IrPtSi2 [Pmc21] by PET-OMAD-S (machine-learned potential) -> volume 14 Å³ per atom
Ge [I41/amd], F_{i}⁰ defect, 32-atom simulation cell, +1% equibiaxial strain parallel to (001) by DFT (PBE) (remark: doubtful) -> density of states within about 0.4 eV of the Fermi energy 0.113 states/eV per atom
(110)-oriented B2 AlPt surface [Pm-3m], 6.5 Å slab by DFT (PBEsol) -> mean distance to the closest neighbouring atom 2.596 Å, distance between the top and bottom atomic planes of the slab 4.446 Å, minimum interatomic distance 2.537 Å
Sr2CuO2I2, 2D form by DFT (PBEsol) -> work function Φ 6.1 eV
InGaAlP3 [Cm], (010) surface, 7.9 Å film by DFT-LDA -> valence band maximum below the vacuum level 5.7 eV
Al2Si2O7 [C2/c], (001) surface, 13.2 Å film by optB88-vdW (remark: doubtful: it includes the strain energy of another functional's geometry) -> E_surf 1.7 J/m²
Ba2Ge [Pnma] by DFT (PBE) (remark: doubtful: the k-points may have missed a band edge, or a crossing of bands) -> theoretical energy of the lowest unoccupied state relative to the highest occupied state 0.028 eV
(110)-oriented Ta3MoCo2 surface [Fmm2], 8.5 Å slab by r2SCAN meta-GGA -> work function Φ 4.4 eV
rock-salt YN [Fm-3m] by DFT (PBEsol) -> highest Γ-point phonon frequency of the simulation cell 442.4 cm⁻¹
GeBiSbTe4, 2D form by DFT (PBE) (remark: doubtful) -> valence band maximum below the vacuum level 4.5 eV
Y2Sc3AlN6 [C2/m], (010) surface, 14.6 Å film by rVV10 -> CBM depth below vacuum 2.7 eV
chalcopyrite AgInSe2 [I-42d], (110) surface, 13.1 Å film by HSEsol -> theoretical E_gap 1.6 eV [lab value: bulk AgInSe2 (chalcopyrite, I-42d): band gap = 1.24 eV (direct)]
2H-WTe2 [P63/mmc] by r2SCAN+rVV10 (remark: doubtful) -> orientationally averaged effective hole mass (harmonic average) 0.468 m₀
(010)-oriented LiAuAsCl surface [Pmmn], 7.1 Å slab by PBE+D3(BJ) (remark: doubtful) -> density of states within about 0.2 eV of the Fermi energy 0.296 states/eV per atom
Ag3Sb [Pmmn], Si_{Sb} defect, 12.5% Si doping, +1% biaxial strain in the (010) plane by DFT (PBE) -> density of states within about 0.4 eV of the Fermi energy 0.271 states/eV per atom
LiNbO3-type LiTaO3 by MACE-MPA-0 (machine-learned potential) -> volume 11 Å³ per atom [lab value: volume = 10.56 Å³/atom (diffraction)]
(100)-oriented rutile IrO2 surface, 4.5 Å slab by DFT (PBE) -> mean distance to the closest neighbouring atom 1.955 Å, distance between the top and bottom atomic planes of the slab 4.093 Å, minimum interatomic distance 1.953 Å
In3GaAl2P6 [P3m1], neutral P vacancy (site 3 of 6), 36-atom cell by PBEsol+D3(BJ) (remark: doubtful) -> total spin moment ms of the cell 0.500 μ_B, largest single-site spin moment (m_max) 0.034 μ_B
(001)-oriented InI surface [Cmcm], 14.1 Å slab by BLYP (remark: doubtful: it includes the strain energy of another functional's geometry) -> E_surf 0.0 J/m²
HfSnS4 [Imma] by r2SCAN meta-GGA -> orientationally averaged effective hole mass (harmonic average) 0.738 m₀
(100)-oriented tetragonal rutile VO2 surface, 11.5 Å slab by r2SCAN meta-GGA -> total magnetic moment per atom 0.3 μ_B/atom
GeCrTe3 [R-3], 2D form, 2L by PBE+D3(BJ) -> cleavage energy 0.5 J/m²
BiSbI6 [P312], sheet, 2 layers by DFT-LDA -> CBM depth below vacuum 4.3 eV
NaAlAsI [Fmmm], (110) surface, 8.8 Å film by HSE06@PBE -> valence band maximum below the vacuum level 4.7 eV